First-principles data

yttrium copper sulfide (YCu5S4) (P2/m, #10) by PBE => average volume per atom 17 A^3/atom
AlPO4 (Cm) by PBE => average volume per atom 19 A^3/atom [measured: AlPO4 (P3121): volume = 12.86 Å³/atom (diffraction)]
potassium copper indium phosphide (K2CuInP2) (Ibam, #72) by r2SCAN+rVV10 => average volume per atom 23 A^3/atom
hafnium zirconium nitride (Hf2Zr3N) (P63/mmc, #194) by r2SCAN => average volume per atom 19 A^3/atom
RhO(OH) (Pmn21, #31) by optB86b-vdW => average volume per atom 8 A^3/atom
manganese antimonide (Mn3Sb) (Cmcm, #63) by r2SCAN => average volume per atom 18 A^3/atom
lutetium iron gallium carbide (Lu2Fe2Ga2C) (C2/m, #12) by r2SCAN => average volume per atom 16 A^3/atom
β-GeTe by r2SCAN+rVV10 => average volume per atom 26 A^3/atom [measured: volume = 26.81 Å³/atom (diffraction)]
rubidium copper zirconium sulfide (Rb2Cu2ZrS4) (P42/mcm, #132) by r2SCAN => average volume per atom 24 A^3/atom
thallium manganese iron sulfide (Tl2MnFeS4) (C2, #5) by r2SCAN => average volume per atom 25 A^3/atom
sodium magnesium indium sulfide (NaMg3InS5) (C2/m, #12) by r2SCAN => average volume per atom 19 A^3/atom
Cs3(N3)Te (Cm, #8) by r2SCAN => average volume per atom 40 A^3/atom